Within DFT-LDA, Y3AuAg2 (P-3m1) is found to have a V/N of 22 Å³/atom. Al₆N₅P (P31m) (+2.4% equibiaxial strain in (0001), other strain components zero) was studied in HSE06 hybrid DFT, where its theoretical Eg^dir equals 4.123 eV. Within QSGW, rock-salt MgSe (Fm3̄m) (-1% (001) biaxial strain) is found to have a theoretical electronic band gap of 3.6 eV. When unstrained MgSe (zincblende, F-43m) is measured, the band gap is 4.0 eV. Within DFT (PBEsol), Zn₃Mg₂O₅ (Cm) is found to have a formation enthalpy of -1.9 eV per atom. Within r2SCAN meta-GGA, ZrAgPdAl (I-4m2) (on the lattice of ZrRhPdAl) is found to have a bulk resistivity at room temperature of 37 uOhm cm. TlAgGeCl₆ (P312) was studied in BLYP, where its formation enthalpy equals -0.8 eV per atom. Within HISS, Ta₂Si₃C₄Ge (R3m) (under an applied pressure of 6 GPa) is found to have a density of states within about 0.2 eV of the Fermi energy of 0.149 states/eV per atom. Within DFT (PBEsol), GaLi₂BO₄ (I4̄) is found to have a formation enthalpy of -2.2 eV per atom. Within r²SCAN+D3(BJ)-ATM, cubic NO₂ (Im3̄) is found to have a V/N of 13 Å³/atom. Experimentally, it has a volume of 12.94 Å³/atom (100 K, diffraction). Within r2SCAN meta-GGA, Ga₂Au₂HfBa (P6̄m2) is found to have a V/N of 23 Å³/atom. Within PBEsol+DMFT, PtNb (P4/mmm) is found to have a largest long-lived d-shell local moment in the paramagnetic state of 0.086 Bohr magnetons, a largest instantaneous d-shell moment m_inst of 1.725 Bohr magnetons and a quasiparticle mass renormalization of 1.078. Ga₂AgLiS₄ (I4̄2m) (-1.2% (001) biaxial strain) was studied in HISS, where its minimum optical phonon frequency ω_min at the Γ point (imaginary modes negative) equals 65.96 1/cm.